{"compound": "GaCsS2", "space_group": "#70", "method": "PBE", "average volume per atom [Å³/atom]": 33, "experiment": "GaCsS2 (C2/c): volume 30.83 Å³/atom (diffraction)"}
{"compound": "AlCuK2P2", "space_group": "#72", "method": "r²SCAN", "average volume per atom [Å³/atom]": 22}